Computed values

Ca3Hg3As2P (P-62m) by GGA-PBEsol → formation energy from the elements -0.6 eV per atom
Pt1 Sn1 Te4 (No. 10) by PBE+D3(BJ) → DOS within ~0.4 eV of E$_F$ 0.401 states/eV per atom
CsCl-type CeTe(110) surface, 10.6-Å-thick slab by r2SCAN+D3(BJ) (remark: doubtful) → work function Φ 2.8 eV
F3 Y1 (No. 221), Mn atom occupying an Y lattice site, substitution level 1/8 by GGA-PBE → calculated maximum gap around the Fermi energy 2.102 eV, calculated energy of the lowest unoccupied state relative to the highest occupied state 0.000 eV
O3 Ta1 W1 (No. 8) by GGA-PBEsol → mean interatomic distance between tungsten and its 6 nearest neighbouring atoms 2.134 angstrom
CuPt-ordered InAs$_{0.5}$Sb$_{0.5}$, Se atom occupying a Sb lattice site, substitution level 1/7 by GGA-PBEsol → substitution energy E$_{sub}$ -0.5 eV
ScAl5N6 (R3), neutral N vacancy (site 2 of 4), 24-atom cell, from the pure elements by LDA → formation enthalpy 5.5 eV
FeB-type HfSi by GGA-PBE → volume per atom 17 Å³/atom; vs expt.: volume = 16.97 Å³/atom (diffraction)